Calculated properties

1. MnVRb₂F₆ (Fm3̄m): HSE06 frequency of the lowest Γ-point optical mode (negative values denote imaginary frequencies) 91.83 cm⁻¹
2. TiNb2Mn3 (P4/mmm), -0.5% uniaxial strain along [100]: SevenNet-l3i5 (machine-learned potential) atomic volume 14 A^3/atom
3. TiZrHfS₆ (P3m1), -0.75% uniaxial deformation along [112̄0]: rVV10 (remark: without LO-TO splitting) maximum zone-center phonon frequency (no LO-TO splitting) 348 cm⁻¹
4. VZr₂Ti (F4̄3m): MACE-MPA-0 (machine-learned potential) (remark: without LO-TO splitting) maximum zone-center phonon frequency (no LO-TO splitting) 141 cm⁻¹
5. CdCsP (P4/nmm): PBEsol harmonic average of the effective mass of holes over crystal directions 0.468 m0, VRH shear modulus G 16.27 GPa, E_Hill 39.50 GPa, elastic modulus C11 63.40 GPa, elastic modulus C12 11.73 GPa
6. Al₄N₂PSb (Cm): SevenNet-l3i5 (machine-learned potential) compression modulus 90 GPa
7. Zn₂FePd₃ (P4/mmm): r2SCAN magnetic moment per atom 0.6 μB/atom
8. In3Ga4P6As (R3m): LDA effective mass of electrons 0.05 m0
9. Al₄P₃As (Pmm2): PBEsol (remark: without LO-TO splitting) maximum zone-center phonon frequency (no LO-TO splitting) 434 cm⁻¹
10. NbInO₄ (P2/c): HSE06 calculated energy gap 4.8 eV
11. zinc-blende InN: WC atomic volume 16 A^3/atom [experiment: InN (P63mc): volume 15.39 Å³/atom (diffraction)]
12. Na₄CsCl₅ (Immm): r2SCAN atomic volume 27 A^3/atom